Calculated properties

1. MnO6Pb2Pt (space group R-3): PET-OMat-S (machine-learned potential) (remark: without LO-TO splitting) ω_max(Γ) 538 cm-1
2. BiNi4SbSn2 (space group I4/mmm): PET-OMat-S (machine-learned potential) (remark: without LO-TO splitting) ω_max(Γ) 203 cm-1
3. CoGa6La (space group P4/mmm): HSE03 (remark: without LO-TO splitting) ω_max(Γ) 260 cm-1
4. BiLaO3 (space group P-3m1): MACE-MPA-0 (machine-learned potential) (remark: without LO-TO splitting) ω_max(Γ) 504 cm-1
5. PbAg2GeO4 (space group I222): SevenNet-0 (machine-learned potential) (remark: without LO-TO splitting) ω_max(Γ) 616 cm-1
6. Pd2NiSn (space group P4/nmm): DFT-r2SCAN (remark: without LO-TO splitting) ω_max(Γ) 224 cm-1
7. MnSbSrZn (space group P4/nmm): DFT-PBEsol (remark: not the ground state; without LO-TO splitting) ω_max(Γ) 261 cm-1
8. Ba2Cu3NiSi2 (space group P3m1): DFT-HSE06 (remark: without LO-TO splitting) ω_max(Γ) 307 cm-1
9. Be2Hg3Se4Te (space group R3m): PET-OMat-S (machine-learned potential) (remark: without LO-TO splitting) ω_max(Γ) 507 cm-1
10. Cu2MgSSnTe3 (space group Cm): MACE-MPA-0 (machine-learned potential) (remark: without LO-TO splitting) ω_max(Γ) 273 cm-1
11. CHfN3Zr3 (space group P4/mmm): PET-OMat-S (machine-learned potential) (remark: without LO-TO splitting) ω_max(Γ) 548 cm-1
12. LiIn3Sb2Te2 (space group P-4m2): DFT-PBEsol (remark: without LO-TO splitting) ω_max(Γ) 331 cm-1
13. ordered Zr2AgZn0.75Hg0.25 (space group Immm): MACE-MPA-0 (machine-learned potential) (remark: without LO-TO splitting) ω_max(Γ) 191 cm-1
14. CaGeO6P2 (space group R-3): MACE-MPA-0 (machine-learned potential) (remark: doubtful: it relaxed to a cell whose proportions differ from the given one's by over 8%; without LO-TO splitting) ω_max(Γ) 922 cm-1
15. CoNi3S4 (space group P-43m): PET-OMat-S (machine-learned potential) (remark: without LO-TO splitting) ω_max(Γ) 344 cm-1
16. Mg2ZrAg (space group I4/mmm): EAM (force field) (remark: without LO-TO splitting) ω_max(Γ) 320 cm-1
17. F6S (space group Im-3m), under 6 GPa: vdW-DF (remark: without LO-TO splitting) ω_max(Γ) 804 cm-1
18. C8O4Te2 (space group Pnnm): r2SCAN+D3(BJ) (remark: without LO-TO splitting) ω_max(Γ) 1831 cm-1
19. Mg6O8Ti (space group Fm-3m), [001] axis strained uniaxially by -1%: rigid-ion Morse (force field) (remark: without LO-TO splitting) ω_max(Γ) 783 cm-1
20. InPS2Se2 (space group P1): DFT-PBEsol (remark: without LO-TO splitting) ω_max(Γ) 520 cm-1
21. Pd6Au5Ag (space group P2/m): MACE-MPA-0 (machine-learned potential) (remark: without LO-TO splitting) ω_max(Γ) 168 cm-1
22. crystalline borazine (BH2N): PET-MAD-S 1.6+D3(BJ) (machine-learned potential) (remark: without LO-TO splitting) ω_max(Γ) 3560 cm-1; vs experiment: highest zone-centre phonon = 3442 cm⁻¹ (105 K, ATR infrared spectroscopy)
23. Ge2TaTi2V (space group Immm): MACE-MPA-0 (machine-learned potential) (remark: without LO-TO splitting) ω_max(Γ) 279 cm-1
24. Au5CaGe2 (space group Immm): MACE-MPA-0 (machine-learned potential) (remark: without LO-TO splitting) ω_max(Γ) 207 cm-1